First-principles data

orthorhombic Na2NiAs2 (Cmcm) / PET-OMat-S (machine-learned potential) / isotropic shear modulus μ (Hill approximation): 16.00 GPa / VRH-averaged elastic modulus E: 40.98 GPa / VRH Poisson's ratio: 0.280 / speed of sound (longitudinal, polycrystalline): 3.630 km/s / speed of sound (shear waves, polycrystal): 2.006 km/s / Debye temperature (elastic): 240.2 K
orthorhombic CsCNS (Pnma), +3.6% shear deformation between [010] and [001] / GGA-PBEsol / average nearest-neighbor distance ⟨dNN⟩: 1.785 Å / minimum first-shell distance around C: 1.192 Å / longest C bond length in the first coordination shell: 1.192 Å
orthorhombic PtNi5 (Pmmm), uniaxial strain ε = -3% along [001] / MEAM (force field) / E_strained − E_unstrained: 8.108 meV per atom / longitudinal stress in uniaxial tension (+) or compression (−): -7.839 GPa
titanium(IV) oxide(B) / GFN1-xTB (tight binding) / theoretical bandgap energy: 2.09 eV; vs experiment: band gap 3.0 eV (TiO2 (B), n-type)
cubic ZrVF6 (Fm-3m) / GGA-PBE / volume: 17.2 Å³/atom; vs experiment: volume 16.74 Å³/atom (diffraction)
rhombohedral YAlO3 (yttrium monoaluminate) (R32) / SCAN / lowest zone-centre optic mode frequency (negative when imaginary): 129.3 1/cm
rock-salt columbium carbide (Fm-3m) / SevenNet-l3i5 (machine-learned potential) / bulk modulus B: 297 GPa; vs experiment: bulk modulus 281 GPa (powder, synchrotron X-ray diffraction in a diamond anvil cell to 38 GPa)
TaWMo2S8 (Pmm2), +2.4% uniaxial strain along [100] / GFN1-xTB (tight binding) / near-Fermi-level density of states (DOS, window half-width ≈ 0.4 eV): 0.276 states/eV per atom / E_strained − E_unstrained: 4.469 meV per atom / longitudinal stress in uniaxial tension (+) or compression (−): 3.266 GPa
fluorite cadmium difluoride, +2% equibiaxial strain in (111) / GGA-PBE / theoretical minimum direct energy gap: 3.306 eV; vs experiment: unstrained CdF2 (Fm-3m): smallest direct gap 8.4 eV
anti-Ruddlesden-Popper Ca4Sb2O (I4/mmm) / GGA-PBEsol / volume: 24.9 Å³/atom; vs experiment: volume 25.53 Å³/atom (diffraction)
trigonal CdHg3Zn2O6 (P3m1), under an applied pressure of 3 GPa / r²SCAN / a: 3.370 Å / lattice parameter c: 18.10 Å / density: 8.778 g cm⁻³ / average nearest-neighbor distance ⟨dNN⟩: 2.055 Å / minimum first-shell distance around Hg: 2.152 Å / longest Hg bond length in the first coordination shell: 2.262 Å
fluorite PrO2 / PBEsol+U / volume: 13.4 Å³/atom; vs experiment: volume 13.08 Å³/atom (diffraction)